LDA run on TiRe, (010) film, ≈9-Å-thick layer, film plane {110} in the underlying cubic frame, outermost Ti exchanged for Nb finished: work function Φ = 5.05 eV
r²SCAN+rVV10 run on Pt3NiSi4 (P21/m), (010) surface, 3.5 Å film finished: work function Φ = 4.85 eV
PBEsol+D3(BJ) run on Bi₂Te₃ (bismuth telluride), Zn atom occupying a Bi lattice site (Zn_Bi) in a sheet, 25% Zn substitution (remark: doubtful) finished: work function Φ = 5.50 eV
PBEsol run on Ta (tantalum) (Im3̄m), (110) slab, 14.1 Å thick layer finished: work function Φ = 4.83 eV; vs experimental value: work function = 4.8 eV (bcc, (110) face)
PBEsol run on ordered GeS₀.₅Se₀.₅, P atom occupying a S lattice site (P_S) in a sheet, -1.2% in-plane biaxial strain, 25% P doping finished: work function Φ = 4.88 eV
PBE run on rock-salt InSe (Fm-3m), (110) surface, 8.4 Å film finished: work function Φ = 4.30 eV; vs experimental value: InSe (R3m): work function = 4.5 eV ((001) face, XPS secondary-electron cutoff)
WC run on Rh, (111) film, about 11 Å thick, with Ir for the outermost Rh (remark: doubtful: the pseudopotential, basis or grid may have caused an error) finished: work function Φ = 2.70 eV
PBE run on Li₂GaPTe(110) slab (P4/mmm), 10.2 Å thick layer finished: work function Φ = 4.59 eV
PBE run on HfZr₂NbN₄(112̄0) slab (P6̄m2), 4.6 Å thick layer finished: work function Φ = 3.03 eV
PBEsol run on TiGa₃, (100) film, approximately 8 Å thick, with Si on the outermost Ga sites finished: work function Φ = 4.48 eV
LDA run on Ni₃Sn₂Bi₂(001) slab (C2/m), 10.4 Å thick layer finished: work function Φ = 4.44 eV
PBE run on Ni₃Al₄(001) slab (C2/m), 4.6 Å thick layer finished: work function Φ = 4.43 eV
PBE run on CoAgAs₂(112̄0) slab (P3̄m1), 5.7 Å thick layer finished: work function Φ = 4.78 eV
PBE run on BaAl₄(100) slab (I4/mmm), 9.2 Å thick layer finished: work function Φ = 3.49 eV
PBE run on PtNiGeSi(100) slab (Pmn2₁), 10.7 Å thick layer finished: work function Φ = 4.75 eV
r²SCAN+rVV10 run on ordered Co₂Hf₀.₅Zr₀.₅Si₂(010) slab (C2/m), 5.5 Å thick layer finished: work function Φ = 4.60 eV
PBE run on Au (Fm-3m), (111) surface, 12.0 Å film finished: work function Φ = 5.18 eV; vs experimental value: work function = 5.3 eV (single crystal, (111) face)
AM05 run on PtCu5 (C2/m), (100) surface, 10.5 Å film finished: work function Φ = 4.39 eV
LDA run on In2SbBi, Ge substituting for Bi (site 2 of 3) in a sheet, 1 in 6 (remark: doubtful) finished: work function Φ = 4.94 eV
rev-vdW-DF2 run on TaNbN2 (Imm2), (100) surface, 7.4 Å film finished: work function Φ = 4.47 eV
r²SCAN run on Li5In4 (P-3m1), (0001) surface, 8.8 Å film (remark: doubtful) finished: work function Φ = 2.87 eV
PBEsol run on CoNiAl2 (P4/mmm), (110) surface, 6.1 Å film finished: work function Φ = 4.71 eV
PBE run on WGeSi(100) slab (I4mm), 6.5 Å thick layer finished: work function Φ = 4.83 eV
r²SCAN+SOC run on WSi₃C₄(112̄0) slab (P3m1), 7.8 Å thick layer finished: work function Φ = 4.83 eV